Computed values

Task: estimate the r²SCAN result for CsK2Sc(PO4)2 (P-3m1).
Answer: volume 14.7 Å³/atom
Experiment gives it a volume of 14.72 Å³/atom (293 K, diffraction).

Task: estimate the r²SCAN result for LaY2Mg2 (Cmcm).
Answer: volume 30.3 Å³/atom

Q: What does r²SCAN give for Ba3Sc(CO3)F7 (Cmcm)?
A: The volume is 15.4 Å³/atom.
Measurements on Ba3Sc(CO3)F7 (Cmcm) find a volume of 15.43 Å³/atom (diffraction).

Task: estimate the rev-vdW-DF2 result for LuOBr (P4/nmm).
Answer: volume 19.7 Å³/atom
Experiment gives LuOBr (P4/nmm) a volume of 19.73 Å³/atom (293 K, diffraction).

Q: What does r²SCAN give for BeZnSi2P4 (I-4)?
A: The volume is 17.8 Å³/atom.

Q: What does r²SCAN give for Y4Ir7Ga6 (Im-3m)?
A: The volume is 17.2 Å³/atom.

Q: What does r2SCAN+rVV10 give for ordered ZnSiAs1.5P0.5 (C2)?
A: The volume is 20.6 Å³/atom.

Q: What does r2SCAN+rVV10 give for NaScSnO4 (Pmc21)?
A: The volume is 11.8 Å³/atom.

Q: What does r2SCAN+rVV10 give for LiBaB3S6 (Cc)?
A: The volume is 21.7 Å³/atom.
When LiBaB3S6 (Cc) is measured, the volume is 22.00 Å³/atom (diffraction).

Q: What does r²SCAN give for SrTc4As2 (Cmmm)?
A: The volume is 18.2 Å³/atom.

Q: What does r2SCAN+D4 give for Tm4S3 (R-3m)?
A: The volume is 21.5 Å³/atom.

Task: estimate the r²SCAN result for Re3Ni4 (I4/mmm).
Answer: volume 12.3 Å³/atom

Task: estimate the r²SCAN result for Ba2La2Cu2Ti2O11 (P4/mmm).
Answer: volume 12.9 Å³/atom

Q: What does r²SCAN give for CdSnSbP (I212121)?
A: The volume is 29.9 Å³/atom.

Task: estimate the optB86b-vdW result for K2CN2 (C2/m).
Answer: volume 17.7 Å³/atom

Q: What does r²SCAN give for TiHg (P4/mmm)?
A: The volume is 18.6 Å³/atom.
As measured, TiHg (P4/mmm) has a volume of 18.29 Å³/atom (diffraction).

Task: estimate the HSE result for Zn2GeSe4 (I-42m).
Answer: volume 25.0 Å³/atom

Task: estimate the r²SCAN result for Mn6SbO12 (R-3).
Answer: volume 10.4 Å³/atom

Task: estimate the r²SCAN result for Y2AuSn (Amm2).
Answer: volume 26.0 Å³/atom

Task: estimate the r²SCAN result for NiAs-type NiTe (P63/mmc).
Answer: volume 18.5 Å³/atom
In the lab, it shows a volume of 18.15 Å³/atom (diffraction).

Task: estimate the r2SCAN+rVV10 result for Sr2TeBr2 (R-3m).
Answer: volume 36.8 Å³/atom

Task: estimate the HSEsol result for InSbS4 (P2/m).
Answer: volume 23.5 Å³/atom

Q: What does HSE06+D3 give for SnTe2 (I-42d)?
A: The volume is 34.8 Å³/atom.

Task: estimate the HSE result for HfW2O8 (P213).
Answer: volume 17.6 Å³/atom